Simulation summary

Calculations on Hg3CdTe4 (#38) (+5.4% shear deformation between [001] and [100]) with PBEsol+D3 (remark: without LO-TO splitting) yield a top zone-centre optical mode of 165 cm⁻¹.
With r2SCAN, we obtain for Ir2LaB2N (#139) (-0.8% [001] uniaxial strain) (remark: without LO-TO splitting) a top zone-centre optical mode of 1097 cm⁻¹.
Calculations on ZnTe (zinc telluride) (#186) (under an applied pressure of 4 GPa) with Stillinger-Weber (force field) (remark: without LO-TO splitting) yield a top zone-centre optical mode of 296 cm⁻¹. Experiment gives ZnTe (F-43m) at ambient pressure a highest zone-centre phonon of 176.8 cm⁻¹ (inelastic neutron scattering at room temperature).
Calculations on GaCuPdIr (#216) (biaxially strained by -1% in the (001) plane) with rev-vdW-DF2 (remark: without LO-TO splitting) yield a top zone-centre optical mode of 212 cm⁻¹.
Calculations on MoRb2I4Br2 (#139) with MACE-MPA-0 (machine-learned potential) (remark: doubtful: it relaxed to a cell whose proportions differ from the given one's by over 8%; without LO-TO splitting) yield a top zone-centre optical mode of 184 cm⁻¹.
Calculations on CoMoVTi (#216) with MACE-MPA-0 (machine-learned potential) (remark: without LO-TO splitting) yield a top zone-centre optical mode of 215 cm⁻¹.
Calculations on Pt2Ge3S2Se3 (R3m) (at 0.5 GPa) with PET-OMat-S (machine-learned potential) (remark: without LO-TO splitting) yield a top zone-centre optical mode of 224 cm⁻¹.
Calculations on La3O4Br (#123) with r2SCAN (remark: without LO-TO splitting) yield a top zone-centre optical mode of 521 cm⁻¹.
With PBEsol, we obtain for IrCdRbBr4Cl2 (#5) (biaxially strained by +1.2% in the (100) plane) (remark: without LO-TO splitting) a top zone-centre optical mode of 319 cm⁻¹.
With MACE-MPA-0 (machine-learned potential), we obtain for ScNbO4 (scandium niobate) (#88) (remark: without LO-TO splitting) a top zone-centre optical mode of 758 cm⁻¹.
With PBEsol, we obtain for NaICl (#1) (remark: without LO-TO splitting) a top zone-centre optical mode of 279 cm⁻¹.
Calculations on CdCa4Ba (#123) ((001) biaxial strain, ε∥ = +3%, ε⊥ = 0) with HSEsol (remark: without LO-TO splitting) yield a top zone-centre optical mode of 162 cm⁻¹.
Calculations on Cr3Si-type PtTi3 with HSE06 (remark: without LO-TO splitting) yield a top zone-centre optical mode of 307 cm⁻¹.
Calculations on Se5S3 (#1) (under an applied pressure of 2 GPa) with r2SCAN+D3(BJ) (remark: without LO-TO splitting) yield a top zone-centre optical mode of 421 cm⁻¹.
Calculations on PbCd5SSe5 (#146) (keeping the Cd5HgSSe5 lattice) with PET-MAD-S 1.6 (machine-learned potential) (remark: doubtful: a control may not isolate what it is meant to, or may not be quite as described; without LO-TO splitting) yield a top zone-centre optical mode of 271 cm⁻¹.
Calculations on Cd2MgSe3 (#36) (biaxially strained by +1% in the (001) plane) with PBEsol (remark: without LO-TO splitting) yield a top zone-centre optical mode of 270 cm⁻¹.
Calculations on TiAg2BaF8 (#10) with PET-MAD-S 1.6 (machine-learned potential) (remark: without LO-TO splitting) yield a top zone-centre optical mode of 587 cm⁻¹.
With r2SCAN, we obtain for stannite Cu2ZnSiTe4 (I-42m) (remark: without LO-TO splitting) a top zone-centre optical mode of 347 cm⁻¹.
Calculations on Hf2Ta3WC6 (P-3m1) with SevenNet-l3i5 (machine-learned potential) (remark: without LO-TO splitting) yield a top zone-centre optical mode of 675 cm⁻¹.
With r2SCAN, we obtain for Sn2CaK2S4 (#12) (biaxially strained by +2.4% in the (100) plane) (remark: without LO-TO splitting) a top zone-centre optical mode of 316 cm⁻¹.
Calculations on Ga2S2Te (#9) (+1.5% [100] uniaxial strain) with HSE06 (remark: without LO-TO splitting) yield a top zone-centre optical mode of 391 cm⁻¹.
Calculations on SrCuSn2Si (I4mm) (on the lattice of SrPtSn2Si) with PBEsol (remark: without LO-TO splitting) yield a top zone-centre optical mode of 313 cm⁻¹.
With HSE06, we obtain for 2H delafossite AlAuO2 (remark: without LO-TO splitting) a top zone-centre optical mode of 813 cm⁻¹.
Calculations on WCu5 (R32) with r2SCAN (remark: without LO-TO splitting) yield a top zone-centre optical mode of 237 cm⁻¹.